Simulation summary

When Au₂BaGaZn (space group I4̄m2, tetragonal) is calculated with DFT-PBEsol, the elastic modulus C33 is 79.53 GPa, the elastic modulus C44 is 24.32 GPa, the Drude plasma energy ħω_p averaged over directions is 4.685 eV, the Drude ħω_p (ab-plane component) is 5.211 eV, the c-axis Drude plasma frequency is 3.396 eV and the ⟨ρλ⟩ (orientational average) is 15.46 10⁻¹⁶ Ω m².
We ran DFT-r2SCAN on InLaS₂ (space group R3̄m, rhombohedral) and found that its Debye temperature (elastic) is 226.2 K.
We ran PET-OMat-S (machine-learned potential) on SiSn (space group P6̄m2, hexagonal) and found that its cell volume per atom is 27.9 Å3/atom.
We ran PET-OMat-S (machine-learned potential) on GeLa₂Rh₃ (space group R3̄m, rhombohedral) (under biaxial strain of -1.5% in the (0001) plane) (remark: without LO-TO splitting) and found that its highest optical phonon frequency at Γ is 243 1/cm.
When wurtzite MgSe (space group P63mc) is calculated with RPA@r²SCAN, the total energy per atom referenced to the zinc-blende (B3) structure is -2.59 meV atom⁻¹.
When 1T-PdSe2 (space group P-3m1) is calculated with HSE06+D3(BJ), the cell volume per atom is 18.6 Å3/atom. Measurements on PdSe2 (Pbca) find a volume of 21.20 Å³/atom (diffraction).
When Al₂GaLu₂N₅ (space group R3̄m, rhombohedral) is calculated with DFT-r2SCAN, the formation enthalpy is -1.26 eV atom⁻¹.
We ran DFT-r2SCAN on Al₂FeMn₃ (space group P4/mmm, tetragonal) and found that its electronic density of states near the Fermi level (within about 0.4 eV) is 0.580 states/eV per atom, its highest Γ-point phonon frequency of the simulation cell is 348.5 1/cm and its maximum spin magnetic moment on a single atom is 3.312 Bohr magnetons.
We ran DFT (LDA) on CaO₂Sr (space group R3̄m, rhombohedral) and found that its formation enthalpy is -3.20 eV atom⁻¹.
We ran r²SCAN+D4 on Cl₂F₂La₂Se (space group R3̄m, rhombohedral) and found that its electron band mass is 0.90 m₀.
When MgTe₄Y₂ (space group R3̄m, rhombohedral) is calculated with r²SCAN+D3(BJ), the hole conductivity effective mass (directional harmonic mean) is 0.626 m₀.
We ran DFT (LDA) on AlN₄Sc₂Y (space group Pmmm, orthorhombic) (remark: doubtful: it includes the strain energy of another functional's geometry) and found that its formation enthalpy is -2.01 eV atom⁻¹.
When Hf₂MnV₃ (space group R3̄m, rhombohedral) is calculated with DFT-HSE06, the elastic modulus C33 is 296.9 GPa, the elastic modulus C44 is 47.51 GPa, the Poisson's ratio (Hill) is 0.347, the speed of sound (longitudinal, polycrystalline) is 5.064 km/s, the polycrystalline transverse sound velocity is 2.453 km/s and the Debye temperature (elastic) is 329.7 K.
When AgIn3Sb2Te2 (space group P-4m2) (+2% biaxial strain in the (001) plane) is calculated with PET-OMAD-S+D3(BJ) (machine-learned potential), the E_strain is 3.641 meV atom⁻¹ and the mean biaxial stress (tension positive) is 0.804 GPa.
We ran PET-MAD-S 1.6 (machine-learned potential) on InZr₇ (space group Fm3̄m, cubic) and found that its cell volume per atom is 22.9 Å3/atom.
When Mn₃Pt₂ (space group P4/mmm, tetragonal) (+2% axial strain along [100] at fixed cross-section) is calculated with DFT-PBEsol (remark: not the ground state; doubtful), the ⟨d_NN⟩ is 2.622 Å, the min. Pt–1NN distance is 2.661 Å and the longest Pt–X distance (X = first-shell neighbor) is 2.869 Å.
We ran DFT-r2SCAN on famatinite-type AsCu₃Se₄ (-0.8% [001] uniaxial strain) and found that its lowest q = 0 optical phonon frequency ν_opt (minus sign if imaginary) is 61.15 1/cm.
When CaTi2Ir2 (space group I4/mmm) is calculated with SevenNet-l3i5 (machine-learned potential), the compression modulus is 121 GPa.
When MgCdZn3Te5 (space group R3m) is calculated with DFT-r2SCAN, the electron band mass is 0.12 m₀.
We ran rev-vdW-DF2 on InAu2Sb (space group Pm) and found that its theoretical E_g is 0.00 eV.
When γ-NOTa (+2.4% biaxial (100) strain at constant perpendicular cell length) is calculated with DFT-r2SCAN, the ε(0) is 48.6.
When Ga2Al2PSb3 (space group Pmm2) is calculated with DFT-r2SCAN, the cell volume per atom is 26.7 Å3/atom.
When TiMo4AlC2 (space group P-6m2) (on the lattice of TiNb4AlC2) is calculated with r²SCAN+SOC, the theoretical E_g is 0.00 eV.
When AgBaNaS₂SnTe₂ (space group C2, monoclinic) is calculated with DFT-PBEsol, the formation enthalpy is -0.82 eV atom⁻¹.
We ran DFT-r2SCAN on CuGaSTe (space group I2₁2₁2₁, orthorhombic) (constrained to the CuAlSTe lattice) and found that its theoretical smallest valence-to-conduction band gap at the same k-point is 0.717 eV.
When MgS₄W (space group P2/c, monoclinic) (under biaxial strain of -1.5% in the (100) plane) is calculated with DFT-PBEsol, the E_strain is 2.758 meV atom⁻¹ and the mean biaxial stress (tension positive) is -1.470 GPa.
When NbAg2Cu (space group P4/mmm) (on the lattice of NbRu2Cu) is calculated with PBEsol+SOC (remark: doubtful: a missing or small moment may come from starting with too little spin, or none), the magnetization M is 0.00 μB/atom.
We ran DFT-PBEsol on CoInMn₂ (space group F4̄3m, cubic) (under biaxial strain of -1% in the (111) plane) (remark: not the ground state) and found that its lowest q = 0 optical phonon frequency ν_opt (minus sign if imaginary) is 153.7 1/cm.
When Si2STeSe2 (space group Cm) is calculated with rVV10, the cell volume per atom is 29.4 Å3/atom.
When AgTlGeSe4 (space group I-4) is calculated with DFT-PBEsol, the compression modulus is 33 GPa.
We ran MACE-MPA-0 (machine-learned potential) on AlCuZr (space group P6₃/mmc, hexagonal) and found that its formation enthalpy is -0.40 eV atom⁻¹.
We ran DFT-r2SCAN on Cd₂Pb₃S₂Te₃ (space group R3m, rhombohedral) (remark: doubtful: the gap is so narrow that the bands may be inverted) and found that its hole conductivity effective mass (directional harmonic mean) is 0.361 m₀.